- tetragonal Ti4AgAl3 [I4/mmm, tetragonal], on the lattice of Sc4AgAl3: r²SCAN-L N(E) within ~0.2 eV of E_F 1.137 states/eV per atom
- monoclinic HgBeS2 [Cm, monoclinic]: r²SCAN+rVV10 hole effective mass (harmonic mean over directions) 0.433 m0
- monoclinic ordered Mg0.25Cd0.5Hg0.25S [Pm, monoclinic], -1.2% uniaxial strain along [001]: r2SCAN calculated minimum vertical band gap 1.524 eV
- Ti3Zn2Si [P4/mmm]: PBEsol bulk modulus B_0 129 GPa
- rhombohedral ordered In0.4Ga0.6P0.8Sb0.2 [R3m, rhombohedral], +0.8% biaxial strain in the (0001) plane: PET-MAD-S 1.6 (machine-learned potential) (remark: without LO-TO splitting) highest optical phonon frequency at Γ 370 cm-1
- CdSnZn2Te4 [I-4], -1.5% uniaxial strain along [001]: PET-OMat-S (machine-learned potential) (remark: without LO-TO splitting) highest optical phonon frequency at Γ 161 cm-1
- rhombohedral CaAl2S4 [R-3m, rhombohedral]: r²SCAN+rVV10 (remark: doubtful: it includes the strain energy of another functional's geometry) ΔH_f -1.58 eV atom⁻¹
- monoclinic InAlGaP3 [Cc, monoclinic]: r²SCAN+D3(BJ)-ATM hole effective mass (harmonic mean over directions) 0.270 m0
- orthorhombic Ti3InC [Cmmm, orthorhombic]: PBEsol electron-phonon mass enhancement parameter λ 0.284, electron mean free path λ (300 K) 4.632 nm
- fcc Pt, +0.75% biaxial strain in the (111) plane: HSE06 N(E) within ~0.2 eV of E_F 1.379 states/eV per atom, mean carrier speed at the Fermi energy 5.137 10⁵ m/s
- trigonal Ni2In3 [P-3m1, trigonal]: PBEsol electrical resistivity at 300 K 7.2 micro-ohm cm
- rhombohedral LaNi2Si [R-3m, rhombohedral]: r2SCAN cell volume per atom 17.4 Å^3/atom; vs measured: volume 17.63 Å³/atom (293 K, diffraction)
- tetragonal Sc2PdAu [P4/mmm, tetragonal]: PET-OMAD-S (machine-learned potential) ΔH_f -0.86 eV atom⁻¹
- β-BiTaO4: PBEsol ΔH_f -2.29 eV atom⁻¹
- rhombohedral MgLaLuSiO6 [R3, rhombohedral]: PBEsol low-frequency dielectric constant 20.0
- MnAlF5 [Immm], +0.8% biaxial strain in the (100) plane: mTASK total magnetic moment per atom 0.71 μB/atom